Within DFT (LDA), FeCoPtNi (Pmmm) (remark: doubtful: it includes the strain energy of another functional's geometry) is found to have an enthalpy of formation of -0.10 eV/atom. Within DFT-PBE, titanium-site bismuth in HfTiO$_4$ (P2/c) (x_Bi = 25%) is found to have a net magnetic moment of the simulation cell (spin only) of 1 μ_B and a largest local magnetic moment (spin contribution) of 0.341 μ_B. The (11$\bar{2}$0) surface plane of InCu$_2$Sb (P$\bar{6}$m2) (8.4 Å thick film) was studied in DFT-PBE, where its surface energy γ equals 0.77 J m-2. Within DFT (LDA), P substituting for S (site 2 of 2) in Zn2SSe (P3m1) (12.5% P) is found to have a calculated max. energy gap near E$_F$ of 1.473 eV and a calculated highest occupied to lowest unoccupied eigenvalue gap of 0.000 eV. SnWS$_2$Se$_2$ (P$\bar{6}$m2) was studied in DFT (LDA) (remark: doubtful: the cell and its end members may not have kept one structure), where its formation energy referenced to the P$\bar{6}$m2 phases of WSSe and SnSSe equals 117.8 meV/atom. Within DFT-PBE, CrB-type CaSi (Cmcm) is found to have a lattice constant a of 4.546 Å, a lattice constant b of 10.75 Å, a c of 3.897 Å, a volumetric mass density of 2.377 g/cc, an avg. NN distance r$_{NN}$ of 2.769 Å and a shortest interatomic distance d$_{min}$ of 2.450 Å. Experimentally, it has a = 4.59, b = 10.795, c = 3.91 Å (diffraction, on the paper's own axes) and a density of 2.39 g/cm³ (orthorhombic, 298 K). Within WC, a (110)-oriented slab of NiFe (about 10 Å thick, with manganese in place of the outermost iron) (remark: doubtful) is found to have a spin polarization near E$_F$ of -53.32 %. The (001) surface plane of CrMnAlSb (P2$_1$) (5.0 Å thick film) was studied in r²SCAN+rVV10, where its near-Fermi-level density of states (DOS, window half-width ≈ 0.2 eV) equals 0.675 states/eV per atom, its spin polarization near E$_F$ equals -16.25 % and its largest local magnetic moment (spin contribution) equals 3.598 μ_B. Within PET-OMAD-S (machine-learned potential), Au$_2$CuSn$_3$ (P$\bar{3}$m1) is found to have an enthalpy of formation of -0.17 eV/atom. The (001) surface plane of TaW$_2$ (Fmmm) (6.8 Å thick film) was studied in PW91, where its near-Fermi-level density of states (DOS, window half-width ≈ 0.2 eV) equals 0.919 states/eV per atom. The (010) surface of příbramite (CuSbSe2) (Pnma) (6.1 Å film) was studied in SevenNet-l3i5 (machine-learned potential), where its surface energy γ equals 0.20 J m-2. Within PBE+D3(BJ), a neutral In vacancy in InGaTe2 (P-6m2) (32-atom cell, from the pure elements) is found to have a formation enthalpy of 1.85 eV. CsCl-type CsAu (Pm$\bar{3}$m) was studied in DFT-PBE, where its lattice constant a equals 4.372 Å, its volumetric mass density equals 6.556 g/cc, its avg. NN distance r$_{NN}$ equals 3.786 Å and its shortest interatomic distance d$_{min}$ equals 3.786 Å. In the lab, it shows a = 4.258 Å (single crystal, single-crystal structure refinement) and a density of 7.065 g/cm³ (CsCl type). The (10$\bar{1}$0) surface plane of InGa$_5$P$_3$As$_3$ (P31m) (6.0 Å thick film) was studied in PET-OMat-S (machine-learned potential), where its surface energy γ equals 0.53 J m-2. Within MACE-MPA-0 (machine-learned potential), MgScSe$_2$I (I$\bar{4}$m2) is found to have a second-order elastic constant C$_{44}$ of 11.80 GPa, a Poisson's ratio (Hill) of 0.346, a speed of sound (longitudinal, polycrystalline) of 3.748 km s⁻¹, a shear sound speed (polycrystalline) of 1.817 km s⁻¹ and a Θ$_D$ (elastic) of 195.0 K. Ga$_2$Al$_2$AsP$_3$ (Fmm2) was studied in PET-OMat-S (machine-learned potential), where its bulk modulus B equals 75 GPa. K$_6$SO$_5$ (P31m) was studied in DFT (LDA), where its average volume per atom equals 18.3 Å³ per atom. A sheet of In3GaSe4 (Pm) (1 layer) was studied in PBE+D3(BJ), where its enthalpy of formation equals -0.43 eV/atom. The (110) surface plane of fluorite SrF$_2$ (Fm$\bar{3}$m) (6.0 Å thick film) was studied in DFT-PBEsol (remark: doubtful: it includes the strain energy of another functional's geometry), where its surface energy γ equals 0.60 J m-2. Experiment gives SrF2 (fluorite, Fm-3m) a surface energy of 0.42 J/m² (controlled cleavage). Within r²SCAN+SOC, the (010) surface plane of Pt$_3$Se$_2$Te$_4$ (Cm) (6.0 Å thick film) is found to have a near-Fermi-level density of states (DOS, window half-width ≈ 0.2 eV) of 0.516 states/eV per atom. Gallium-site zinc (next to 4 Sb) in In$_2$Ga$_4$P$_3$Sb$_3$ (Pmm2) (1 out of 8) was studied in DFT-r2SCAN, where its substitutional energy equals 0.29 eV. A sheet of Sn3SiS4Se4 was studied in DFT-r2SCAN (remark: doubtful: the cell and its end members may not have kept one structure), where its E$_{mix}$ (reference: SiSSe and SnSSe sheets of the same type) equals 32.61 meV/atom. Within DFT-PBEsol, a neutral titanium vacancy defect (site 1 of 2) in HfTi$_3$N$_4$ (P4/mmm) (32-atom host supercell) is found to have a near-Fermi-level density of states (DOS, window half-width ≈ 0.4 eV) of 0.366 states/eV per atom. The (11$\bar{2}$0) surface plane of Al$_2$NP (P3m1) (15.7 Å thick film) was studied in PW91 (remark: doubtful: it includes the strain energy of another functional's geometry), where its surface energy γ equals 0.18 J m-2.